First-principles data

PET-OMat-S (machine-learned potential) gives Y<sub>2</sub>Zr<sub>2</sub>Rh<sub>3</sub> in R-3m (+1% biaxial strain in the (0001) plane, other dimensions held) an energy difference ΔE with respect to the unstrained lattice of 3.111 meV atom⁻¹ and an average in-plane stress (tensile positive) of 2.274 GPa.
vdW-DF-C09 predicts that RuPt<sub>2</sub>Ni<sub>2</sub>Ga<sub>5</sub> in P4mm has a DOS near E<sub>F</sub> (about ±0.2 eV) of 0.445 states/eV per atom.
GGA-PBEsol predicts that Rh<sub>6</sub>AgAuZn<sub>4</sub> in I4/mmm has a C<sub>33</sub> of 231.9 GPa, a C<sub>44</sub> of 119.5 GPa, a ν (Hill average) of 0.350, a polycrystalline longitudinal sound velocity of 4.925 km/s, a shear sound speed (polycrystalline) of 2.366 km/s and a θ<sub>D</sub> from the mean sound velocity of 329.8 K.
GGA-PBEsol gives Cu2Sb-type MnAlGe in P4/nmm (-2.25% biaxial strain in the (001) plane) an average volume per atom of 13.9 A^3/atom. Measurements on unstrained MnAlGe (P4/nmm) find a volume of 15.15 Å³/atom (diffraction).
PBEsol+D3(BJ) predicts that Ag<sub>6</sub>AsPS<sub>6</sub> in R3 (remark: doubtful: it relaxed to a cell whose proportions differ from the given one's by over 8%) has an average volume per atom of 18.2 A^3/atom.
GGA-PBEsol predicts that Co<sub>4</sub>IrRhSi<sub>2</sub> in P-4m2 has a theoretical density of 10.54 g/cc, a mean nearest-neighbour distance of 2.465 angstrom, a lattice constant a of 4.152 angstrom, a cell length c of 5.363 angstrom and an average Co-site bond length (8 nearest neighbors) of 2.471 angstrom.
MACE-MPA-0 (machine-learned potential) predicts that BaCuZn<sub>2</sub> in R-3m (remark: without LO-TO splitting) has a maximum zone-center phonon frequency (no LO-TO splitting) of 171 cm-1.
GGA-PBEsol predicts that triclinic Rb₂TeSeS₄ in P1 (uniaxially strained by +2.4% along [001], zero transverse strain) has a calculated minimum direct band gap of 1.286 eV.
DFT-LDA gives WSeTe in P3m1 a DOS near E<sub>F</sub> (about ±0.2 eV) of 0.363 states/eV per atom.
PET-OMat-S (machine-learned potential) gives CaIrAu in Imma an average volume per atom of 19.6 A^3/atom.
GGA-PBEsol predicts that MoCrPt<sub>6</sub> in P4/mmm has a theoretical density of 18.51 g/cc, a mean nearest-neighbour distance of 2.746 angstrom, a lattice constant a of 3.894 angstrom, a cell length c of 7.798 angstrom and an average Mo-site bond length (12 nearest neighbors) of 2.746 angstrom.
DFT-LDA gives AgCu4NiAl2 in Pm (on the lattice of AgCu4NiSn2) a DOS near E<sub>F</sub> (about ±0.2 eV) of 0.413 states/eV per atom.
MS-B86bl gives Cr<sub>2</sub>PdTe<sub>6</sub> in P-31m (at 2 GPa) a net magnetization of 0.60 μB per atom.
HSE predicts that Fe9Al2Si in P-3m1 has a DOS near E<sub>F</sub> (about ±0.4 eV) of 0.446 states/eV per atom, a spin polarization near the Fermi level of -43.06 % and a maximum local spin moment of 2.998 μ_B.
Stillinger-Weber (force field) gives Cd<sub>7</sub>HgS<sub>7</sub>Se in R3m (+2% uniaxial strain along [0001], other dimensions held) an energy difference ΔE with respect to the unstrained lattice of 3.622 meV atom⁻¹ and a tension-positive uniaxial stress of 2.285 GPa.
BLYP gives PtB<sub>2</sub>SiO<sub>6</sub> in R-3 a DOS near E<sub>F</sub> (about ±0.2 eV) of 0.976 states/eV per atom.
GGA-PBEsol predicts that SrCaNb2O6 in P4/mmm has a calculated VBM–CBM gap of 0.00 eV.
MACE-MPA-0 (machine-learned potential) gives Al<sub>3</sub>S<sub>4</sub> in C2/m a bulk modulus B of 63 GPa.
PBEsol+DMFT predicts that Ru<sub>3</sub>Ag<sub>2</sub>Co<sub>7</sub> in P3m1 has a maximum PM-phase persistent d-shell moment of 1.023 μ_B, a largest instantaneous d-shell moment m<sub>inst</sub> of 1.687 μ_B and an effective mass enhancement of 2.266.
r²SCAN predicts that KAg<sub>3</sub>HfTe<sub>4</sub> in P-43m has a lowest q = 0 optical phonon frequency ν<sub>opt</sub> (minus sign if imaginary) of 32.10 cm-1.
GGA-PBEsol predicts that MnAu<sub>2</sub>Sn in Fm-3m (-1.5% uniaxial strain along [111]) has an element-resolved orbital moment for the most magnetic element of -0.007 μ_B, an energy difference ΔE with respect to the unstrained lattice of 1.222 meV atom⁻¹ and a tension-positive uniaxial stress of -1.504 GPa.
GGA-PBEsol gives La<sub>2</sub>Ir<sub>3</sub>RhGe<sub>4</sub> in P-4m2 an E<sub>form</sub> of -0.85 eV atom⁻¹.
HSEsol gives GdLi2Au3 in P4/mmm a DOS near E<sub>F</sub> (about ±0.2 eV) of 0.353 states/eV per atom, a spin polarization near the Fermi level of 11.41 % and a maximum local spin moment of 7.177 μ_B.
AK13 predicts that S in P2<sub>1</sub>/c has an average electron effective mass of 2.25 mₑ.
SCAN+rVV10 predicts that ZrMnPt2 in P4/mmm has an E<sub>form</sub> of -1.01 eV atom⁻¹.
GGA-PBEsol predicts that Sr3Mg2Sb4 in C2/m has a DOS near E<sub>F</sub> (about ±0.2 eV) of 0.196 states/eV per atom.
r²SCAN gives Ag<sub>2</sub>Cu<sub>3</sub>CoSn<sub>2</sub> in Pm (at 6 GPa) an average volume per atom of 14.7 A^3/atom.
r2SCAN+rVV10 gives Hf<sub>2</sub>CoCu<sub>3</sub>Al<sub>2</sub> in P3m1 (+1.6% uniaxial strain along [11-20]) a DOS near E<sub>F</sub> (about ±0.2 eV) of 0.484 states/eV per atom, an energy difference ΔE with respect to the unstrained lattice of 2.560 meV atom⁻¹ and a tension-positive uniaxial stress of 3.447 GPa.
r2SCAN+D3(BJ) gives Hf<sub>2</sub>Pt<sub>2</sub>S<sub>3</sub>Se<sub>5</sub> in P3m1 (at 2 GPa) a lattice constant a of 3.648 angstrom, a cell length c of 22.14 angstrom, a theoretical density of 8.058 g/cc, a mean nearest-neighbour distance of 2.514 angstrom, a shortest Pt–X distance (X in the first shell) of 2.417 angstrom and a d<sub>max</sub> from Pt to its first coordination shell of 2.492 angstrom.
GGA-PBEsol predicts that Pt<sub>2</sub>Al in Pnma (+0.5% biaxial strain in the (100) plane) has an average volume per atom of 14.5 A^3/atom.
r²SCAN predicts that tetragonal Mo5Si3 in I4/mcm (+1.5% uniaxial strain along [110], other dimensions held) has a mean nearest-neighbour distance of 2.522 angstrom, a shortest Mo–X distance (X in the first shell) of 2.447 angstrom and a d<sub>max</sub> from Mo to its first coordination shell of 3.278 angstrom.
r2SCAN-L predicts that BaPtN in P42/mmc has an average volume per atom of 21.1 A^3/atom.